Computed values

When In$_2$NAs (P3m1) (+0.5% biaxial strain in the (0001) plane) is calculated with PBE+D3, the theoretical band gap E$_g$ is 0.00 eV.
We ran WC on Y$_2$RhZn (P4/mmm) (-3% biaxial strain in the (001) plane) and found that its V/N is 19.9 A^3/atom.
We ran PBE on TiO$_2$ (P3$_1$21) and found that its theoretical minimum direct band gap is 3.544 eV. When TiO2 (anatase, I41/amd) is measured, the smallest direct gap is 3.98 eV (experiment quoted from earlier work).
When rock-salt RbH (Fm$\bar{3}$m) (-0.75% biaxial strain in the (001) plane) is calculated with PBE, the V/N is 27.4 A^3/atom. Experimentally, unstrained RbH (Fm-3m) has a volume of 27.50 Å³/atom (diffraction).
When ordered Si$_{0.25}$Ge$_{0.75}$O$_2$ (Immm) (-3% biaxial strain in the (001) plane, other dimensions held) is calculated with rigid-ion Morse (force field), the energy difference ΔE with respect to the unstrained lattice is 42.14 meV/atom and the mean in-plane stress (negative in compression) is -26.54 GPa.
When TaMoIr$_3$Co$_3$ (Amm2) is calculated with MACE-MPA-0 (machine-learned potential), the V/N is 13.5 A^3/atom.
When VSnSe4 (P3m1) is calculated with PBE+D3(BJ), the V/N is 22.6 A^3/atom.
We ran HSE06@PBE on calcite-type MgCO$_3$ (+1% biaxial strain in the (0001) plane) and found that its theoretical band gap E$_g$ is 7.11 eV.
When NaPb$_3$ (P4/mmm) (-0.75% biaxial strain in the (110) plane) is calculated with r2SCAN, the cell parameter a is 4.843 Å, the cell parameter along the c axis is 4.969 Å, the mass per unit volume is 9.187 g/cm3, the mean nearest-neighbour (NN) spacing is 3.391 Å, the minimum first-shell coordination distance d$_{min}$ of Na is 3.391 Å and the longest Na–neighbour distance in the first coordination sphere is 3.469 Å.
We ran PBEsol on Au$_2$CuSn$_3$ (C2/m) (+2% uniaxial strain along [010]) and found that its D(E) averaged from about 0.4 eV below to about 0.4 eV above E$_F$ is 0.354 states/eV per atom and its tension-positive uniaxial stress is 0.985 GPa.
We ran r2SCAN on GaYBN$_3$ (P3m1) and found that its mass per unit volume is 5.041 g/cm3, its mean nearest-neighbour (NN) spacing is 1.814 Å, its cell parameter a is 3.173 Å, its cell parameter along the c axis is 7.991 Å and its average nearest-neighbor distance at the 4-coordinate Y site is 2.158 Å.
We ran LDA on InTe (P6$_3$/mmc) (+1.6% uniaxial strain along [11-20], other dimensions held) and found that its energy difference ΔE with respect to the unstrained lattice is 1.601 meV/atom and its tension-positive uniaxial stress is 0.931 GPa.
We ran BLYP on ordered Ta$_{0.25}$Nb$_{0.75}$Se$_2$ (C2/m) (at 5 GPa) and found that its D(E) averaged from about 0.4 eV below to about 0.4 eV above E$_F$ is 0.706 states/eV per atom.
We ran EAM (force field) on NiCu$_2$ (I4/mmm) and found that its V/N is 11.5 A^3/atom.
When ordered Zr$_{0.25}$Hf$_{0.75}$C (R$\bar{3}$m) is calculated with PBEsol, the D(E) averaged from about 0.2 eV below to about 0.2 eV above E$_F$ is 0.145 states/eV per atom.
We ran MACE-MPA-0 (machine-learned potential) on Na$_2$In$_2$O$_3$Se (Imm2) and found that its formation energy from the elements is -1.36 eV/atom.